Simulation summary

PET-MAD-S 1.6 (machine-learned potential) gives germanium on the gallium site (site 2 of 2) in AlGa3As4 (space group Pmm2) (1 in 12) a substitution energy of 0.96 eV.
GGA-PBEsol predicts that the (110) InScYN3 surface (space group I4mm) (7.0 Å film) has a surface energy per unit area of 1.00 J/m^2.
SevenNet-0 (machine-learned potential) gives chalcopyrite SnMgAs2 an enthalpy of formation of -0.33 eV per atom.
r²SCAN gives Pd7Li (space group Fm-3m) (remark: doubtful) an electronic DOS in a window of about ±0.4 eV centered on the Fermi energy of 1.110 states/eV per atom.
PBE+D3(BJ) gives the (100) surface of GeSiO4 (space group Pmn21) (8.3 Å film) an electron affinity χ of 5.80 eV.
LDA predicts that A7 P (space group R-3m) has a cell volume per atom of 14.9 Å3/atom. Experimentally, P (Cmce) has a volume of 19.03 Å³/atom (293 K, diffraction).
PBE+D3(BJ) gives boron on a lattice site in a sheet of C (1 in 32) a work function Φ of 5.04 eV.
CHGNet 0.3.0+D3(BJ) (machine-learned potential) gives a 2D sheet of Ga2TeSe (space group R3m) (1 layer) a cleavage energy of 0.41 J/m^2.
GGA-PBE gives niobium on the tungsten site (site 2 of 3) in MoWSi4 (space group P2) (1 in 6) a lattice constant a of 4.632 Å, a cell parameter along the b axis of 6.604 Å, a unit-cell edge length c of 8.038 Å, an average distance from the dopant site to its 10 nearest neighbors of 2.649 Å and a ΔV/V (per-atom volumes) of 0.610 %.
GGA-PBEsol gives zinc-blende SiGe a Voigt–Reuss–Hill shear modulus of 56.30 GPa, a modulus of elasticity (Hill average) of 137.3 GPa, a Poisson's ratio (Hill) of 0.219, a polycrystalline longitudinal sound velocity of 6.340 km s⁻¹, a polycrystalline shear wave velocity of 3.801 km s⁻¹ and an elastic-constant Debye temperature T_D of 450.5 K.
PBEsol+D3(BJ) predicts that In2TeSe (space group Pmn21) has a harmonic mean of the directional hole effective masses of 0.525 m₀.
PBE+D3(BJ) gives a neutral selenium vacancy (site 3 of 4) in δ-GaSe (space group P63mc) (48-atom cell) a mean outward NN displacement Δr around the defect of -0.381 Å and a maximum displacement of a host atom from its unrelaxed position of 0.381 Å.